DFT results

Task: estimate the MACE-MPA-0 (machine-learned potential) result for AlGaNP (Pmm2, no. 25) (remark: without LO-TO splitting).
Answer: highest phonon wavenumber at q = 0 (without LO–TO splitting) 498 1/cm

Task: estimate the GGA-PBEsol result for Sn2Mg2As3 (R3m, no. 160) ((10-10) plane strained biaxially by -3%).
Answer: theoretical bandgap energy 0.0 eV

Task: estimate the PBE+D3(BJ) result for BiAgSbCl (R3m, no. 160) (at a pressure of 1 GPa).
Answer: average volume per atom 32 Å^3/atom

Task: estimate the GGA-PBE result for a sheet of Mo2SeS3.
Answer: IP 5.7 eV

Task: estimate the GGA-PBEsol result for cubic perovskite barium titanate.
Answer: average electron effective mass 0.56 m_e
Experimentally, BaTiO3 (phase not stated) has an electron mass of 10 m_e (smallest effective mass, slightly oxygen-deficient).

Task: estimate the PBE+D3 result for AlGaIn2O6 (Cm, no. 8).
Answer: average electron effective mass 0.24 m_e

Task: estimate the SCAN result for Cd2MgTe3 (Imm2, no. 44).
Answer: average volume per atom 34 Å^3/atom

Q: What does LDA (VWN) give for a freestanding sheet of PtSeTe (in-plane strain: -0.5%, biaxial)?
A: The density of states within about 0.2 eV of the Fermi energy is 0.310 states/eV per atom.

Q: What does LDA give for ordered Mg0.2Zn0.8O (R3m, no. 160) ((0001) plane strained biaxially by +1.5%)?
A: The hole effective mass (harmonic mean over directions) is 0.476 m_e.

Task: estimate the WC result for YAlAs2 (P4/mmm).
Answer: ΔEf -0.7 eV per atom

Q: What does GGA-PBEsol give for Zn2SSe (P3m1)?
A: The ΔEf is -0.7 eV per atom.

Task: estimate the PBE+D3 result for ordered Mg0.5Zn0.5O (Cmmm, no. 65) ((001) plane strained biaxially by -0.8%).
Answer: E(ε) − E(0) 0.636 meV/atom and average in-plane stress (tensile positive) -0.946 GPa

Q: What does GGA-PBEsol give for CoPtO2 delafossite?
A: The a-axis length is 2.807 Å, the unit-cell edge length c is 17.73 Å, the mass density is 11.77 g/cc, the nearest-neighbor distance averaged over all atoms is 1.912 Å, the distance from cobalt to the closest atom in its first coordination shell is 1.887 Å and the longest Co–neighbour distance in the first coordination sphere is 1.887 Å.
Experimentally, it has a = 2.82, c = 17.8 Å (delafossite).

Task: estimate the r²SCAN result for AlNiCu2 (F-43m, no. 216) (with the lattice vectors of Cu2NiSn).
Answer: net magnetization 0.0 μ_B/atom

Q: What does PET-OMAD-S (machine-learned potential) give for HgSiSb2 (R3m, no. 160)?
A: The incompressibility is 47 GPa.

Task: estimate the GGA-PBEsol result for In2AlSc5N8 (P2, no. 3) ((001) plane strained biaxially by -2.25%).
Answer: longest In–neighbour distance in the first coordination sphere 2.387 Å and relative change in the (001) interplanar spacing 1.078 %

Q: What does GGA-PBE give for TiMg2SiO6 (R3, no. 146) (-3.6% uniaxial strain parallel to [0001])?
A: The theoretical lowest direct band-gap energy E_dir is 3.436 eV.

Q: What does PBE+U give for Mn4ZnFeO8 (F-43m, no. 216)?
A: The a-axis length is 8.608 Å.

Q: What does HSE give for Ta2CaSrO6 (P4/mmm, no. 123)?
A: The theoretical bandgap energy is 0.0 eV.

Q: What does r²SCAN+rVV10 give for Ag2CuSn (Pmm2)?
A: The density of states within about 0.2 eV of the Fermi energy is 0.255 states/eV per atom.

Task: estimate the MACE-MPA-0 (machine-learned potential) result for HfZr2SiO8 (I-4).
Answer: min. optical phonon freq. at Γ (imag. as negative) 92.49 1/cm

Q: What does GGA-PBE give for ordered Cd0.2Mg0.8S (P3m1, no. 156)?
A: The theoretical bandgap energy is 2.2 eV.

Q: What does r²SCAN give for SnGe3Te4 (Cm) (-1.5% biaxial strain in the (001) plane)?
A: The average volume per atom is 29 Å^3/atom.

Q: What does GGA-PBEsol give for AsCuS2 (P3m1)?
A: The average volume per atom is 18 Å^3/atom.